ε-triiron nitride / DFT-PBEsol / volume 9.6 Å^3/atom [observed: volume = 10.58 Å³/atom (diffraction)]
TiIrRhPt [Pmmm] / DFT (r2SCAN) / volume 14.4 Å^3/atom
MgGeP₂ (magnesium germanium phosphide) [I4̄2d, #122] / DFT (r2SCAN) / volume 22.0 Å^3/atom
MgAgSb [F-43m] / LAK / volume 24.3 Å^3/atom [observed: MgAgSb (I-4c2): volume = 22.27 Å³/atom (diffraction)]
ZnPbSn₂P₃Sb [P1, #1], +0.5% equibiaxial strain in (100) / PET-OMAD-S (machine-learned potential) / volume 26.7 Å^3/atom
Hf₂TiTaN [P4/mmm, #123] / MS-PBEl / volume 16.3 Å^3/atom
Mg₄Cu₄Sn₃Sb [P4̄3m, #215] / DFT-PBEsol / volume 19.4 Å^3/atom
ScInAl₂N₄ [R3̄m, #166], under 2.5 GPa pressure / DFT-PBEsol / volume 10.0 Å^3/atom
Ba₄Te₃S [Pm3̄m, #221] / HSE12 / volume 41.1 Å^3/atom
Sn2GeSi [Pmm2] / hybrid DFT (HSE06) / volume 27.8 Å^3/atom
Ba₂MgS₂BrCl [I4mm, #107] / DFT (r2SCAN) / volume 28.7 Å^3/atom
NiAgBi4 [P4/mmm] / r2SCAN+rVV10 / volume 26.3 Å^3/atom